First-principles data

| formula | space group | system | expt. | method | volume per atom [Å³/atom] |
|---|---|---|---|---|---|
| Ag2Sr2Se3 | C2/m | - | - | DFT-r2SCAN | 25.9 |
| Cu2CaGeTe4 | I-42m | -1.6% biaxial strain in the (100) plane | - | DFT-r2SCAN | 30.0 |
| Ti2K2F4Br3Cl | I4mm | - | - | DFT-PBEsol | 22.0 |
| Mg2BN2Br | C2/c | - | - | MACE-MPA-0 (machine-learned potential) | 15.9 |
| Al2InP2Sb | I-4m2 | at 8 GPa | - | DFT (LDA) | 22.0 |
| Sn4S3SeTe4 | P3m1 | - | - | rVV10 | 28.5 |
| SiP | R-3m | - | SiP (Cmc21): volume 20.64 Å³/atom (293 K, diffraction) | r2SCAN+rVV10 | 20.4 |
| Zn2CdBe2S5 | R3m | +2% biaxial strain in the (11-20) plane | - | DFT-r2SCAN | 19.0 |
| Al4BNPAs3 | Cm | - | - | DFT-r2SCAN | 18.0 |
| CdY2La | Pmm2 | - | - | DFT-PBEsol | 28.8 |
| Bi3Y3La3Te2Se | Cm | - | - | SOGGA | 30.2 |
| MnP-type WP | Pnma | - | volume 14.39 Å³/atom (diffraction) | vdW-DF3-opt2 | 14.6 |
| AlZnAuSc | F-43m | - | - | rSCAN | 16.9 |
| PtYP2 | I-4m2 | - | - | SOGGA11 | 18.9 |
| Pd6TaSb | P4/mmm | - | - | DFT-r2SCAN | 15.8 |
| Y2InO | R-3m | - | - | DFT-r2SCAN | 20.6 |
| IrPt3Rh4 | R-3m | - | - | MACE-MPA-0 (machine-learned potential) | 14.7 |
| Bi2InTlS4 | R-3m | 1 + 1 superlattice | - | mBEEF | 27.2 |
| CoSbS | Pca21 | - | CoSbS (Pmn21): volume 17.15 Å³/atom (diffraction) | DFT-HSE06 | 16.4 |
| NbCoNiAl | F-43m | at 1.5 GPa | - | optB86b-vdW | 13.0 |
| Cu2ZnSnS4 | I-42m | +2.25% uniaxial strain along [100] | unstrained Cu2ZnSnS4 (I-4): volume 20.02 Å³/atom (293 K, diffraction) | DFT-HSE06 | 20.3 |
| CdZnGe2Bi4 | I-4 | -3% biaxial strain in the (001) plane | - | DFT-PBEsol | 31.9 |
| Al4SeS3Cl4 | P3m1 | - | - | PET-OMAD-S+D3(BJ) (machine-learned potential) | 22.6 |
| PoTeSe4 | P2/m | - | - | PET-MAD-S 1.6+D3(BJ) (machine-learned potential) | 28.5 |